Calculated properties

| Compound | Space group | Case | Functional | Remark | Result | measured |
|---|---|---|---|---|---|---|
| PbSn5C6 | P3m1, no. 156 | - | PET-MAD-S 1.6 (machine-learned potential) | - | elastic tensor component C44 68.71 GPa; VRH Poisson's ratio 0.227; polycrystalline P-wave velocity 5.570 km/s; shear sound speed (polycrystalline) 3.312 km/s; Θ_D (elastic) 429.3 K | - |
| Pb3STe2 | I4/mmm | -1.2% uniaxial strain along [001] | HSE06@PBE | - | calculated min. direct gap 0.452 eV | - |
| Mo3Al | Fm-3m | on the lattice of Cu3Al | PBEsol | - | density of electronic states g(E) within roughly 0.2 eV on either side of the Fermi level 0.590 states/eV per atom; mean carrier speed at the Fermi energy 5.542 10⁵ m/s; ħω_p (directional average) 7.329 eV; mean ρ_0 × λ over crystal directions 6.317 10⁻¹⁶ Ω m² | - |
| SnGe2 | C2/m | +1% biaxial strain in the (001) plane | PBE+D3 | - | density of electronic states g(E) within roughly 0.2 eV on either side of the Fermi level 0.065 states/eV per atom; strain energy 1.680 meV per atom; mean biaxial stress (tension positive) 0.925 GPa | - |
| In2AlP3 | P3m1 | - | LDA | - | elastic tensor component C33 145.2 GPa; elastic tensor component C44 33.18 GPa; VRH Poisson's ratio 0.286; empirically estimated Vickers hardness 5.721 GPa; polycrystalline P-wave velocity 5.510 km/s; shear sound speed (polycrystalline) 3.014 km/s | - |
| La2YAl3O9 | P-3m1, no. 164 | uniaxial strain ∥ [11-20]: +0.8% | r²SCAN+D3(BJ)-ATM | - | hole effective mass (harmonic mean over directions) 0.871 m_0; strain energy 0.779 meV per atom; uniaxial stress σ (positive in tension) 2.954 GPa | - |
| hexagonal GeSb4Te7 | P-3m1 | -1.6% biaxial strain in the (0001) plane | PBE | - | calculated min. direct gap 0.215 eV | - |
| GeSi2 | C2/c, no. 15 | - | PBE | - | shortest Si nearest-neighbour distance 2.356 Å; longest Si–X distance (X = first-shell neighbor) 2.438 Å | - |
| Ta6PtPd | P4/mmm, no. 123 | - | r2SCAN | - | density of electronic states g(E) within roughly 0.2 eV on either side of the Fermi level 0.913 states/eV per atom | - |
| TiSiC2 | P3m1, no. 156 | biaxially strained by +1% in the (0001) plane | PET-OMat-S (machine-learned potential) | - | volume 12.0 Å³/atom | - |
| Y2Ga2AlInN6 | P1 | P1 order with 43% unlike pairs | HSE06+D3(BJ)-ATM | doubtful: it includes the strain energy of another functional's geometry | relative energy taking the P1 atomic ordering with 71% unlike-species pairs as zero 0.679 meV per atom | - |
| Fe3Rh3AsP2 | Pm, no. 6 | uniaxial strain ∥ [010]: +0.75% | MACE-MPA-0 (machine-learned potential) | - | strain energy 0.261 meV per atom; uniaxial stress σ (positive in tension) 0.867 GPa | - |
| B1 NaI | - | - | PBE+D3 | without LO-TO splitting | highest Γ-point phonon frequency 114 cm-1 | NaI (Fm-3m): highest zone-centre phonon 115 cm⁻¹ (film, far-infrared transmission) |
| B2 RhAl | - | at 5 GPa | PBE | - | density of electronic states g(E) within roughly 0.2 eV on either side of the Fermi level 0.255 states/eV per atom; mean carrier speed at the Fermi energy 5.903 10⁵ m/s | - |
| GeNiSi | F-43m | -1% biaxial strain in the (001) plane | PBE | - | volume 14.7 Å³/atom | - |
| CdHgZn2S4 | P3m1, no. 156 | (0001) biaxial strain, ε_∥ = +3%, ε_⊥ = 0 | PBEsol+D3(BJ) | - | CBM effective mass 0.11 m_0 | - |